Computed values

| Crystal | Space group | System | Functional | Remark | Result | lab value |
|---|---|---|---|---|---|---|
| GaCd2AgS4 | I-42m | - | PET-OMat-S (machine-learned potential) | - | wavenumber of the lowest-lying optical phonon at the Brillouin zone centre (negative if imaginary) 40.48 1/cm; direction-averaged lattice contribution to the thermal conductivity at 300 K 2.450 W/m-K; lattice thermal conductivity perpendicular to the c axis at 300 K 2.512 W/m-K; c-axis lattice thermal conductivity at 300 K 2.327 W/m-K; mean κ_lat of the monoisotopic crystal at T = 300 K 2.470 W/m-K | - |
| hexagonal perovskite Ta4Ba5O15 | - | +1.6% uniaxial strain along [1-100], other dimensions held | r²SCAN | - | calculated band-gap energy 3.59 eV | unstrained Ta4Ba5O15 (P-3m1): band gap = 3.98 eV (powder, UV-vis diffuse reflectance) |
| Ti4Ir | I4/m | - | MACE-MPA-0 (machine-learned potential) | - | G_Hill 52.70 GPa; aggregate Young's modulus Y (VRH) 142.5 GPa; second-order elastic constant C11 222.7 GPa; second-order elastic constant C12 126.0 GPa; second-order elastic constant C13 128.9 GPa; second-order elastic constant C33 233.9 GPa | - |
| Ga2Zr3Sc | P-4m2 | - | PBEsol | - | bulk modulus B 103 GPa | - |
| TlSbTeO6 | P312 | - | MACE-MPA-0 (machine-learned potential) | without LO-TO splitting | highest phonon wavenumber at q = 0 (without LO–TO splitting) 652 1/cm | - |
| AlScCO | P63mc | - | DD-RSH-CAM | - | calculated band-gap energy 2.44 eV | - |
| ZnCu3W2 | P4/mmm | - | PBEsol | - | electronic density of states near the Fermi level (within about 0.2 eV) 0.571 states/eV per atom; direction-averaged ωp 6.125 eV; ωp (basal plane) 6.944 eV; c-axis unscreened plasma energy 4.012 eV; in-plane ρ0 × λ (⊥ c) 7.017 10⁻¹⁶ Ω m² | - |
| LiSbSe2 | R-3m | - | LDA | - | calculated band-gap energy 0.49 eV | - |
| MoTaCN | R3m | on the lattice of TaNbCN | optB88-vdW | - | electronic density of states near the Fermi level (within about 0.2 eV) 0.377 states/eV per atom; average vF 5.376 10⁵ m/s | - |
| MgSO4 | Pmn21 | on the lattice of CdSO4 | HSE06 | - | calculated direct gap Eg,dir 7.033 eV | - |
| ordered Cd0.2Hg0.8Se0.8Te0.2 | I-4m2 | - | HISS | - | electron effective mass 0.03 mₑ | - |
| Zr2RuIn | P4/mmm | at 16 GPa | r²SCAN | - | electronic density of states near the Fermi level (within about 0.2 eV) 0.707 states/eV per atom; average vF 3.062 10⁵ m/s | - |
| In3Sc2AlN6 | P3m1 | - | r²SCAN | doubtful | electron effective mass 0.22 mₑ | - |
| AuIrO2 | P63/mmc | - | SG4 | - | electron effective mass 0.61 mₑ | - |
| ZnAgSrGe2 | I-4m2 | - | HSE06 | - | atomic volume 21.1 Å^3/atom | - |
| CaBa2Se3 | P-3m1 | - | LC-ωPBE | - | calculated direct gap Eg,dir 8.219 eV | - |
| Mn4TiTa | F-43m | - | PET-OMat-S (machine-learned potential) | - | bulk modulus B 187 GPa | - |
| CdHg2Zn2Te5 | I-4m2 | - | PBEsol | - | G_Hill 17.10 GPa; aggregate Young's modulus Y (VRH) 45.51 GPa; second-order elastic constant C11 71.86 GPa; second-order elastic constant C12 24.34 GPa; second-order elastic constant C13 37.95 GPa | - |
| GaMg3Ba2 | R-3m | - | SevenNet-0 (machine-learned potential) | - | E_form -0.19 eV atom⁻¹ | - |
| Ni2LaMgP2 | P-3m1 | - | r²SCAN | - | E_form -0.96 eV atom⁻¹ | - |
| Zn4WTi | F-43m | - | MACE-MPA-0 (machine-learned potential) | - | G_Hill 78.52 GPa; aggregate Young's modulus Y (VRH) 205.3 GPa; second-order elastic constant C11 300.2 GPa; second-order elastic constant C12 116.0 GPa; second-order elastic constant C44 70.56 GPa; Hill-averaged Poisson ratio 0.307 | - |
| Cu3Ir | P-6m2 | - | mBEEF | - | atomic volume 12.2 Å^3/atom | - |
| ZnIrHfMg | F-43m | - | r²SCAN | - | dimensionless electron–phonon coupling λel-ph 0.502; electron mean free path at 300 K 4.294 nm | - |
| VGaO4 | I-4 | - | r²SCAN | - | G_Hill 9.07 GPa; aggregate Young's modulus Y (VRH) 20.54 GPa; second-order elastic constant C11 31.81 GPa; second-order elastic constant C12 -15.76 GPa; second-order elastic constant C13 6.32 GPa | - |